Calculated properties

tetragonal RuCo₂CuAl₄ (P4/mmm), Ga at the Co position (site 1 of 2), 1 in 8 / r²SCAN / lattice parameter along the a axis: 4.156 Å / c-axis length: 5.756 Å / average of the 8 shortest interatomic distances from the doping site: 2.618 Å / per-atom volume change ΔV/V0: 1.887 %
Li2SrAg2P2 (R-3m), Sn substituting for P, 1 in 8 / r²SCAN / lattice parameter along the a axis: 4.396 Å / c-axis length: 23.97 Å / average of the 10 shortest interatomic distances from the doping site: 2.946 Å / per-atom volume change ΔV/V0: 3.186 %
monoclinic In₄Ga₂SbP₅ (C2/m) / HSE / DOS within ~0.4 eV of EF: 0.345 states/eV per atom / ΔH_mix relative to In₂GaSb₃ (C2/m) and In₂GaP₃ (C2/m): 7.476 meV atom⁻¹
monoclinic Cs₂PbSn₂Te₄ (C2/m), (0 1 0) facet, 6.6 Å film / HSE / calculated energy band gap: 1.55 eV
tetragonal Ag₂AuVTe₄ (P4̄2m) / PBEsol+DMFT / largest long-lived d-shell local moment in the paramagnetic state: 0.167 μ_B / maximum short-time (τ = 0) d-shell moment: 1.880 μ_B
Nb₈Pd, film with its surfaces parallel to the (001) planes, about 14 Å thick ({110} on the underlying cubic axes), with Zr for the outermost Nb / PBEsol+DMFT / largest long-lived d-shell local moment in the paramagnetic state: 0.121 μ_B / maximum short-time (τ = 0) d-shell moment: 1.751 μ_B / quasiparticle mass renormalization: 1.062
trigonal ordered PtS₀.₇₅Te₁.₂₅ (P3m1), Br at the Te position (site 2 of 5), 1 in 20 / rVV10 / DOS within ~0.4 eV of EF: 0.398 states/eV per atom
monoclinic Y₂Ta₂C₃ (C2/m) / GGA-PBEsol / Debye temperature derived from elastic moduli: 475.6 K
triclinic Cd₇S₆Se (P1), Zn at the Cd position (site 4 of 7), 1 in 14 / DFT-LDA (remark: doubtful: it includes the strain energy of another functional's geometry) / energy of substitution: -0.33 eV
monoclinic Ba₂Sr₆Ca (C2/m), (1 1 0) facet, 10.8 Å film / HSEsol (remark: doubtful: it includes the strain energy of another functional's geometry) / specific surface energy: 0.41 J m⁻²
monoclinic KAuI₄ (potassium tetraiodoaurate(III)) (P2₁/c), (0 0 1) facet, 13.5 Å film / r²SCAN / specific surface energy: 0.12 J m⁻²
tetragonal MgRh₂NiN (P4/mmm) / GGA-PBEsol / lattice parameter along the a axis: 4.040 Å / c-axis length: 3.726 Å
monoclinic SrBiO₂Cl (P2₁/m) / r2SCAN+D3(BJ) / calculated widest band gap in the vicinity of the Fermi level: 4.093 eV / calculated E_gap (HOMO-LUMO): 4.093 eV; vs expt.: SrBiO2Cl (Cmcm): band gap 3.5 eV (powder)
rhombohedral Co₂Cu₂Al (R3̄m), (101̄1) facet, 4.4 Å film / HSE (remark: doubtful: it includes the strain energy of another functional's geometry) / specific surface energy: 0.38 J m⁻²
PrCd2, (10-10) film, about 9 Å thick / HSE / magnetic moment per atom: 1.06 μB per atom
monoclinic CdHgZnSe₃ (Cm), (0 1 0) facet, 10.5 Å film / HISS / electron affinity: 4.18 eV